DFT results

SnBrF (P4/nmm); r²SCAN; volume: 22.1 Å³ per atom
Pd2InAl (P4/mmm); r²SCAN; width of the hyperbolic range of photon energy: 0.00 eV; chroma C*: 4; lightness L*: 72; redness a*: 3; yellowness b*: -2; least plasma energy over polarisations: 6.86 eV
KCuIn2S4 (I-4m2); r²SCAN; volume: 23.8 Å³ per atom
CsYHg2Cd2 (P-3m1); GGA-PBEsol; phonon-limited resistivity at 300 K along the best direction: 49.57 μΩ cm; ratio of the highest to the lowest resistivity by direction: 6.00; phonon-limited resistivity at 77 K by Ziman's formula: 15.40 μΩ cm; rise of the phonon-limited resistivity with temperature at 300 K: 0.34 % per K; Drude lifetime of the electrons at 300 K: 7.1 fs; plasma energy in PBEsol: 3.16 eV
Ag3GeS3Cl (Cmc21); r2SCAN, at 0 K, by one route; spontaneous polarisation: 44.7 μC/cm²
Ag2GeS3 (Cmc2_1); r2SCAN+rVV10; volume: 21.9 Å³ per atom [measured: volume = 22.06 Å³/atom (diffraction)]
titanite-type CaAlTaO5; HSE; net magnetic moment: 0.00 μB per atom
Tm4RhHg3 (P4/mmm), element: Rh; PBEsol, harmonic; lowest optical phonon at Γ (negative if imaginary) by PBEsol: -17 cm⁻¹; highest phonon at Γ without the LO shift by PBEsol: 131 cm⁻¹; lowest phonon among the waves that double the cell (negative if imaginary) by PBEsol: -24 cm⁻¹; most imaginary phonon (negative, or 0 if there is none) by PBEsol: -24 cm⁻¹; top of the phonon spectrum by PBEsol: 139 cm⁻¹
Li7BaZn (Pmm2); GGA-PBEsol; volume: 23.5 Å³ per atom
NaZnSb (P4/nmm); r2SCAN+rVV10, for the best-conducting or the mean polarisation; photon energy at which transitions between bands give an ε2 of 1 for the best-conducting or the mean polarisation: 1.64 eV
Sr3InAs3 (Cm); r²SCAN; net magnetic moment: 0.00 μB per atom
HfGeO4 (I41/a); r²SCAN; mean electron effective mass: 0.91 electron masses
monoclinic BaBiO3 (C2/m); r2SCAN+rVV10; density: 7.99 g/cm³; energy above competing phases: -23 meV/atom; cohesive energy: 4.74 eV/atom [measured: BaBiO3 (orthorhombic): density = 7.88 g/cm³]
NbS2Br2 (C2/m); r2SCAN+D4; formation energy: -1.02 eV per atom
CsFeP (P4/nmm); GGA-PBEsol; volume: 29.0 Å³ per atom
MnPd2H (I-4m2); r²SCAN; formation energy: -0.31 eV per atom